DFT results

At the r²SCAN+SOC level, BiPb2Pd8 (space group C2/m) (remark: doubtful: it includes the strain energy of another functional's geometry) shows a formation energy per atom of -0.2 eV atom⁻¹. At the HSE06 level, LaBaGe2 (space group Cmcm) (remark: doubtful: it includes the strain energy of another functional's geometry) shows a formation energy per atom of -0.8 eV atom⁻¹. According to HISS, Sb2InSn (space group P4/mmm) (under biaxial strain of -2% in the (001) plane) has a theoretical bandgap of 0.0 eV. According to LDA, ReNbSe4 (space group Pm) has a theoretical direct gap E_g,dir of 1.115 eV. At the PBEsol level, NiCo10Fe (space group Pmm2) (20 GPa) shows an average DOS within approximately ±0.4 eV of the Fermi level of 1.147 states/eV per atom, a spin polarization near the Fermi level of -14.72 % and a largest local spin magnetic moment μ_spin of 1.974 μB. According to HISS, OsSrF6 (space group R-3) has a theoretical bandgap of 3.3 eV. At the r²SCAN level, Cu2CdSiSe4 (space group Ama2) shows a formation energy per atom of -0.3 eV atom⁻¹. At the r²SCAN level, AlMn2B2 MAB phase (under biaxial strain of -1.2% in the (001) plane) shows a length of lattice vector a of 2.834 Å, a lattice parameter b of 10.91 Å, a length of lattice vector c of 2.829 Å, a ρ_calc of 6.019 g/cm^3, an average nearest-neighbor distance of 1.979 Å and a shortest B–X distance (X in the first shell) of 1.725 Å. In experiments on AlMn2B2 (Cmmm), a = 2.92, b = 11.08, c = 2.89 Å (diffraction, on the paper's own axes). At the PET-OMAD-S (machine-learned potential) level, Ga2In2N3As (space group P3m1) (+1.6% [0001] uniaxial strain) shows a strain energy per atom of 2.207 meV atom⁻¹ and a σ_uniaxial (tensile > 0) of 2.724 GPa. At the HISS level, ZnNi4Sc (space group F-43m) (under biaxial strain of +1.5% in the (001) plane) shows a V/N of 13 A^3/atom. According to LDA, SnVW2S8 (space group Imm2) has an average DOS within approximately ±0.4 eV of the Fermi level of 0.321 states/eV per atom, a spin polarization near the Fermi level of 11.31 % and a largest local spin magnetic moment μ_spin of 0.728 μB. According to PET-OMat-S (machine-learned potential), Hg4CoY5 (space group P4/mmm) (remark: without LO-TO splitting) has a highest-frequency Γ mode without LO–TO splitting of 180 1/cm.